## CuY2Ge [#11]
r2SCAN results
formation enthalpy: -0.66 eV atom⁻¹

## Pt3Ga2S2 [R-3m]
r2SCAN results
formation enthalpy: -0.37 eV atom⁻¹

## YLa2S3 [#139]
r2SCAN results
formation enthalpy: -2.35 eV atom⁻¹

## MnK2Po2 [#72]
r2SCAN+rVV10 results
formation enthalpy: -0.87 eV atom⁻¹

## Mo2Gd2C3 [#12]
r2SCAN results
formation enthalpy: -0.38 eV atom⁻¹

## PuLiRbCl5 [#15]
r2SCAN+U results
formation enthalpy: -2.30 eV atom⁻¹

## In2Co2Zr3 [#65]
r2SCAN results
formation enthalpy: -0.33 eV atom⁻¹

## CuSbS2 [#62]
r2SCAN+rVV10 results
formation enthalpy: -0.23 eV atom⁻¹
experimental value: formation enthalpy = -126.9 kJ/mol (powder, 298 K, EMF with a Cu+ solid electrolyte)